| crystal | space group | case | functional | remark | result | lab value |
|---|---|---|---|---|---|---|
| rhombohedral In₂O₃ | - | (0001) face, thickness t = 4.9 Å | WC | - | CBM depth below vacuum 4.48 eV | In2O3 (Ia-3): electron affinity = 4.5 eV |
| Ag₂In₂STeSe₂ | C2, monoclinic | - | DFT (r2SCAN) | - | directionally averaged hole effective mass (harmonic mean) 0.195 m0; Voigt–Reuss–Hill shear modulus 14.20 GPa; Hill Young's modulus E_H 38.80 GPa; mixing energy relative to Ag₂In₂STe₃ and Ag₂In₂SSe₃ in the C2 structure 3.697 meV atom⁻¹; Poisson's ratio from the Hill-averaged bulk and shear moduli 0.366; longitudinal acoustic velocity (polycrystalline average) 3.483 km s⁻¹ | - |
| Ba2PtSi | Amm2 | Zn substituting for Si, 1 in 8 | DFT (r2SCAN) | - | average DOS within approximately ±0.4 eV of the Fermi level 0.618 states/eV per atom | - |
| HfSn₂S₂Se₄ | C2/m, monoclinic | ultrathin sheet, 1-layer-thick film | HSE06+D3 | - | cleaving energy 0.21 J m⁻² | - |
| Ca₃PdIn₃Sn₂ | P-62m, hexagonal | - | DFT-PBEsol | - | average DOS within approximately ±0.2 eV of the Fermi level 0.285 states/eV per atom; Voigt–Reuss–Hill shear modulus 32.91 GPa; Hill Young's modulus E_H 82.27 GPa; elastic stiffness coefficient c11 91.90 GPa; elastic stiffness coefficient c12 37.39 GPa; elastic stiffness coefficient c13 36.79 GPa | - |
| MgH₄O₂At₂ | C2/m, monoclinic | point defect N_{O}, 1 in every 8 substituted | DFT-PBEsol | - | substitutional energy 3.93 eV | - |
| In3Al5P6Sb2 | Cm | neutral Al vacancy (site 5 of 5), 48-atom cell | WC | - | average DOS within approximately ±0.4 eV of the Fermi level 0.189 states/eV per atom | - |
| CuAu-I-type MnPd | - | point defect As_{Pd}, 1 in every 16 substituted | DFT (r2SCAN) | - | average DOS within approximately ±0.4 eV of the Fermi level 0.377 states/eV per atom; net spin magnetic moment per cell 0.000 μ_B; highest spin magnetic moment among all atomic sites 4.224 μ_B | - |
| AuGa | P6₃/mmc, hexagonal | (10-10) face, thickness t = 10.0 Å | HSEsol | - | calculated band gap 0.00 eV | bulk AuGa (Pnma): band gap = 0 eV (a metal, no gap) |
| LiAgMoO₄ | I-4, tetragonal | (100) face, thickness t = 5.0 Å | DFT-PBEsol | - | calculated band gap 2.85 eV | - |
| Sb₆S₄Se₂Te₃ | - | ultrathin sheet | HISS | doubtful | CBM depth below vacuum 4.22 eV | - |
| Cd₄SnS₅ | I4/mmm, tetragonal | (001) face, thickness t = 13.6 Å | DFT-PBEsol | - | surface formation energy 0.42 J m⁻² | - |